1. B$_2$GaInN$_4$ (P3m1): PET-OMAD-S (machine-learned potential) elastic constant C44 102.8 GPa, Poisson's ratio (Hill average) 0.339, longitudinal speed of sound in a polycrystal 7.449 km/s, transverse speed of sound in a polycrystal 3.676 km/s, elastic Debye temperature 581.2 K
2. AlBe$_2$GaIr$_4$ (R$\bar{3}$m), under biaxial strain of +0.8% in the (0001) plane: r²SCAN lattice constant a 4.151 Å, lattice constant c 20.05 Å, density 14.71 g/cm³, mean distance to the nearest neighbour 2.482 Å, shortest distance from Al to its first shell of neighbours 2.507 Å, longest distance from Al to its first shell of neighbours 2.535 Å
3. HgIn$_2$S$_4$ (I$\bar{4}$): SCAN theoretical band gap 1.46 eV; vs experimental value: HgIn2S4 (spinel, Fd-3m): band gap = 2.0 eV
4. c-O$_2$Zr: GGA-PBE hole mass (harmonic mean over directions) 0.712 m_e
5. SnGeSe2, sheet, +1% uniaxial strain along a shortest lattice vector: rev-vdW-DF2 (remark: doubtful) electron affinity 3.84 eV
6. GaAl2PAs2 (P3m1), +1.5% uniaxial strain along [0001]: PBEsol+D3 hole mass (harmonic mean over directions) 0.191 m_e, energy relative to the unstrained cell 2.047 meV/atom, uniaxial stress, positive in tension 2.025 GPa
7. nitratine (NaNO3) (R-3c), at 3 GPa: GGA-PBE lattice constant a 5.076 Å, lattice constant c 16.05 Å, density 2.365 g/cm³, mean distance to the nearest neighbour 1.483 Å, shortest distance from N to its first shell of neighbours 1.265 Å, longest distance from N to its first shell of neighbours 1.265 Å; vs experimental value: NaNO3 (R-3c) at ambient pressure: a = 5.07, c = 16.822 Å; NaNO3 (soda-niter, R-3c) at ambient pressure: density = 2.261 g/cm³
8. O$_6$PbSn$_2$Sr (P4/mmm): r²SCAN volume 13.5 Å³/atom
9. Ba2ZrTiO6 (Fm-3m): WC hole mass (harmonic mean over directions) 1.130 m_e
10. TlScTe2 (R-3m): PET-OMat-S (machine-learned potential) shear modulus (Hill average) 21.47 GPa, Young's modulus (Hill average) 52.81 GPa, elastic constant C11 58.32 GPa, elastic constant C12 16.28 GPa, elastic constant C13 21.41 GPa, elastic constant C33 59.00 GPa
11. ordered Ta$_{0.2}$Nb$_{0.8}$P (P$\bar{6}$m2): GGA-PBE theoretical band gap 0.00 eV
12. B2 AlSc (Pm$\bar{3}$m): PET-OMAD-S (machine-learned potential) volume 18.7 Å³/atom
13. CHf (Fm$\bar{3}$m), with the lattice vectors of HfN: PET-OMAD-S (machine-learned potential) shear modulus (Hill average) 188.6 GPa, Young's modulus (Hill average) 469.9 GPa, elastic constant C11 703.6 GPa, elastic constant C12 110.8 GPa, elastic constant C44 138.2 GPa, Poisson's ratio (Hill average) 0.246; vs experimental value: unstrained CHf (B1 NaCl, Fm-3m): shear modulus = 193 GPa, C12 = 114 GPa (298 K); unstrained CHf (Fm-3m): Young's modulus = 480 GPa (ceramic), C11 = 500 GPa, C44 = 180 GPa, Poisson's ratio = 0.166 (polycrystal, 95% dense, 298 K)
14. minrecordite C$_2$CaO$_6$Zn: PBE0@PBE theoretical band gap 7.02 eV
15. CSi (P$\bar{6}$m2): GGA-PBE formation energy 1.03 eV/atom; vs experimental value: CSi (phase not stated): formation enthalpy = -65.3 kJ/mol (298 K, marked uncertain)
16. ScTaO4 (P21), +4.5% biaxial strain in the (100) plane, other dimensions held: DFT-LDA theoretical smallest direct gap 3.208 eV